Simulation summary

At the GW (G₀W₀@HSE06) level, Mg$_2$Zn$_2$SSe$_3$ [R3m] (at the lattice parameters of Cd$_2$Zn$_2$SSe$_3$) shows a calculated energy gap of 3.2 eV. According to HSE06, Na$_2$MgI$_4$ [I4/mmm] has a calculated energy gap of 2.8 eV. According to LDA, Cs4Na2PAs [P-6m2] has a calculated energy gap of 0.3 eV. According to LDA, AlGaSeS [Pm] has a calculated energy gap of 1.4 eV. At the DD-r2SCANH level, CdI2-type SiS2 [P-3m1] (+1.2% shear strain between [11-20] and [0001]) shows a calculated energy gap of 2.5 eV. According to HSE06, AgTlSe [Pnma] (at the lattice parameters of AgTlTe) has a calculated energy gap of 0.0 eV. At the r²SCAN level, NbTi$_5$C$_6$ [P-3m1] ([0001] axis strained uniaxially by +1.5%) shows a calculated energy gap of 0.0 eV. At the WC level, BaSn$_2$S$_3$ [P-3m1] shows a calculated energy gap of 0.5 eV. At the r²SCAN level, spinel MgIn$_2$Se$_4$ shows a calculated energy gap of 1.5 eV. At the PBE0-1/3 level, Ga$_4$P$_3$Sb [P3m1] shows a calculated energy gap of 1.4 eV. At the r²SCAN level, YTa$_3$Al$_8$ [R3m] (at the lattice parameters of YZr$_3$Al$_8$) shows a calculated energy gap of 0.0 eV. At the WC level, Cu$_2$CdSiSe$_2$Te$_2$ [Fmm2] shows a calculated energy gap of 0.2 eV. According to r2SCAN+rVV10, Pt$_7$Ni [Fm-3m] (-1% equibiaxial strain in (001)) has a calculated energy gap of 0.0 eV. At the LDA level, Pb4SnTe5 [Immm] shows a calculated energy gap of 0.4 eV. Measurements on Pb0.8Sn0.2Te (alloy, Fm-3m) find a band gap of 0.21 eV (300 K, p-type, near-surface region, from extrapolation of capacitance curve, electrolyte capacitance-voltage). According to BEEF-vdW, SnSi$_5$ [I-4m2] (under 4.5 GPa pressure) has a calculated energy gap of 0.4 eV. At the HSE06 level, NbW$_2$Mo$_3$ [Amm2] shows a calculated energy gap of 0.0 eV. According to HSE06, Ge$_2$P$_2$Te$_5$ [P-3m1] has a calculated energy gap of 0.4 eV. According to optB88-vdW, InGaZnO$_4$ [R3m] has a calculated energy gap of 1.3 eV. As measured, InGaZnO4 (R-3m) has a band gap of 3.27 eV (powder, optical gap). According to PBEsol+D3(BJ), Ga$_2$SSe$_2$ [I4$_1$md] has a calculated energy gap of 1.9 eV. According to r²SCAN, Sn2ZnO3 [P21/m] has a calculated energy gap of 2.2 eV. At the PBEsol+D3(BJ) level, In$_4$N$_3$P [Pm] shows a calculated energy gap of 0.0 eV. At the MS-PBEl level, PdAuNiSn$_2$ [P3m1] (+1% biaxial strain parallel to (10-10), zero out-of-plane strain) shows a calculated energy gap of 0.0 eV. At the r2SCAN+D3(BJ) level, Cs$_2$LiAlF$_6$ [P-3m1] shows a calculated energy gap of 8.3 eV. According to PBEsol, Ba3Y4O9 [R3] has a calculated energy gap of 3.7 eV. As measured, it has a band gap of 5.59 eV (powder, diffuse reflectance). According to r²SCAN, RbCd$_5$ [P6/mmm] has a calculated energy gap of 0.0 eV. At the HSE06 level, Ca$_3$Cu$_2$Zn$_2$P$_4$ [P-3m1] ([0001] axis strained uniaxially by -4.5%) shows a calculated energy gap of 0.8 eV. According to HSE06, ZrRhPdAu [Pmmm] ([010] axis strained uniaxially by +0.8%) has a calculated energy gap of 0.0 eV. According to HISS, MgCu$_2$SiSeTe$_3$ [Cm] (+1.5% equibiaxial strain in (001)) has a calculated energy gap of 2.0 eV. At the AM05 level, Cs$_5$HBr$_4$ [I4/m] shows a calculated energy gap of 3.0 eV. According to HSE06, Ca$_2$GeS$_3$ [P-3m1] has a calculated energy gap of 2.5 eV. At the HSE06 level, LiScNiSn [F-43m] shows a calculated energy gap of 0.7 eV. At the HSE06 level, V2GaC [P63/mmc] (+2.4% uniaxial strain along [11-20]) shows a calculated energy gap of 0.0 eV.